First-principles data

| Crystal | Space group | System | Method | Remark | Result | observed |
|---|---|---|---|---|---|---|
| CNNb2 | P3m1 | - | r2SCAN+rVV10 | doubtful | average electron speed at the Fermi level 3.545 10⁵ m/s | - |
| NdSn2Pb | P4/mmm | - | LAK | doubtful | average electron speed at the Fermi level 2.911 10⁵ m/s | - |
| Bi | P4/nmm | - | optB88-vdW | doubtful | average electron speed at the Fermi level 12.81 10⁵ m/s | - |
| AgTe2Tl | I-4m2 | - | r2SCAN+rVV10 | - | average electron speed at the Fermi level 8.891 10⁵ m/s | - |
| MgPd3 | Cmmm | - | LAK | doubtful | average electron speed at the Fermi level 4.336 10⁵ m/s | - |
| WMoN2 | P3m1 | +2% biaxial strain in the (10-10) plane, other dimensions held | revPBE | doubtful | average electron speed at the Fermi level 3.298 10⁵ m/s | - |
| Li2InSn | Fm-3m | - | AM05 | doubtful | average electron speed at the Fermi level 11.23 10⁵ m/s | - |
| AgHf3 | Pm-3m | - | r2SCAN | doubtful | average electron speed at the Fermi level 2.234 10⁵ m/s | - |
| FeO | Fm-3m | -1% biaxial strain in the (001) plane | PBEsol | - | average electron speed at the Fermi level 3.128 10⁵ m/s; spin polarisation near the Fermi level -86.51 %; largest atomic spin magnetic moment 3.599 μ_B; strain energy per atom 2.076 meV/atom; mean in-plane stress (negative in compression) -3.324 GPa | FeO (Fm-3m): ordered moment 4.03 μB (for Fe, for the composition Fe₀.₉₉O, at 8 K, by neutron diffraction, on a powder) |
| RhY2Zn | P4/mmm | (001) biaxial strain, ε_∥ = +3%, ε_⊥ = 0 | PBE | doubtful | average electron speed at the Fermi level 4.372 10⁵ m/s | - |
| ZrN | P63/mmc | +2.25% biaxial strain in the (10-10) plane, other dimensions held | revPBE | doubtful | average electron speed at the Fermi level 4.402 10⁵ m/s | - |
| Al2Ge | P-3m1 | - | SCAN | doubtful | average electron speed at the Fermi level 14.26 10⁵ m/s | - |